Calculated properties

| compound | symmetry | case | observed | functional | remark | result |
|---|---|---|---|---|---|---|
| MnP-type PdGe (100) surface | Pnma, orthorhombic | 11.4 Å slab | - | PBE | doubtful: it includes the strain energy of another functional's geometry | surface energy σ 1.25 J/m² |
| InGaAl4N6 | Cm, monoclinic | neutral V(N) center (site 3 of 6), 36-atom simulation cell, with respect to the elemental phases | - | PET-OMat-S (machine-learned potential) | - | formation energy E_f 3.94 eV |
| Si2CGe (11-20) surface | P3m1, trigonal | 6.9 Å slab | - | r2SCAN | - | surface energy σ 0.42 J/m² |
| Hf4P2Se3SCl2 | - | nanosheet | - | r2SCAN+rVV10 | doubtful | electron affinity χ 5.04 eV |
| W2Se3S | Cm, monoclinic | nanosheet, 1 ML | - | r2SCAN | - | direction-averaged hole mass m_h (harmonic mean) 0.425 m₀ |
| InSe | Pnnm, orthorhombic | - | InSe (phase not stated): formation enthalpy = -118 kJ/mol (powder, 298.15 K, uncertainty 13 kJ/mol, auxiliary data not documented, oxygen combustion calorimetry) | PBEsol+D3(BJ) | doubtful: it includes the strain energy of another functional's geometry | formation enthalpy -0.39 eV atom⁻¹ |
| L12 Fe3Ga | - | - | Fe3Ga (Fm-3m): ordered moment = 1.7 μB (for Fe) | PBE | - | density of states within about 0.2 eV of the Fermi energy 0.429 states/eV per atom; average v_F 2.905 10⁵ m/s; highest spin moment of any atom 2.431 Bohr magnetons |
| PdNb2S6 | C2/m, monoclinic | nanosheet, 1 ML | - | rev-vdW-DF2 | - | cleavage energy 0.38 J/m² |